Simulation summary

HSE06 gives BFN [Amm2] ((001)-layered antiferromagnetic order) a calculated band gap E$_{g}$ of 2.26 eV.
HSE06@PBE gives InGa2P2As [Imm2] a calculated band gap E$_{g}$ of 1.16 eV.
B3LYP predicts that ordered In$_{0.25}$Al$_{0.75}$As [P$\bar{4}$3m] has a calculated band gap E$_{g}$ of 2.41 eV.
r²SCAN predicts that anatase IrO2 [I41/amd] has a calculated band gap E$_{g}$ of 0.00 eV. As measured, IrO2 (rutile, P42/mnm) has a band gap of 0 eV (metallic, no gap).
r²SCAN gives Cs2Se [Fdd2] a calculated band gap E$_{g}$ of 2.28 eV.
PBEsol gives AsIn$_{3}$P$_{2}$ [I$\bar{4}$m2] ((100) in-plane biaxial strain of +0.8%) (remark: doubtful: the gap is so narrow that the bands may be crossed or inverted) a calculated band gap E$_{g}$ of 0.11 eV.
vdW-DF-cx gives AsBrMg$_{2}$ [R3m] (at a pressure of 4 GPa) a calculated band gap E$_{g}$ of 0.35 eV.
PBEsol gives Mo$_{4}$N$_{5}$Y [P4/mmm] (uniaxial strain ∥ [001]: +3%) a calculated band gap E$_{g}$ of 0.00 eV.
HSE06 gives tetragonal thallium monoselenide a calculated band gap E$_{g}$ of 0.68 eV. In experiments on it, the band gap is 0.75 eV (tetragonal).
HSEsol predicts that an atomically thin sheet of hafnium disulphide (uniaxially strained by +2% along a shortest lattice vector, transverse dimensions unchanged) has a calculated band gap E$_{g}$ of 2.14 eV.
LDA predicts that SnGeSe2 [Pmn21] (-2.25% biaxial strain in the (010) plane) has a calculated band gap E$_{g}$ of 0.00 eV.
GW (G₀W₀@PBE) predicts that AlCu$_{2}$GaO$_{4}$ [P$\bar{3}$m1] has a calculated band gap E$_{g}$ of 2.33 eV. Experiment gives CuAl0.5Ga0.5O2 (alloy, R-3m) a band gap of 2.84 eV (optical absorption).
HSEsol predicts that CdO$_{2}$Sn [P4/nmm] has a calculated band gap E$_{g}$ of 1.51 eV.
PBE0 gives hexagonal-diamond Ge [P63/mmc] (-2.4% biaxial strain in the (10-10) plane) a calculated band gap E$_{g}$ of 0.61 eV.
rev-vdW-DF2 predicts that W2Mo2SeSTe6 [Pm, No. 6] has a calculated band gap E$_{g}$ of 0.60 eV.
LDA predicts that rutile titania [P4$_{2}$/mnm] (under biaxial strain of +1.5% in the (001) plane, other dimensions fixed) has a calculated band gap E$_{g}$ of 1.78 eV. In the lab, unstrained TiO2 (rutile, P42/mnm) shows a band gap of 3.0 eV (direct).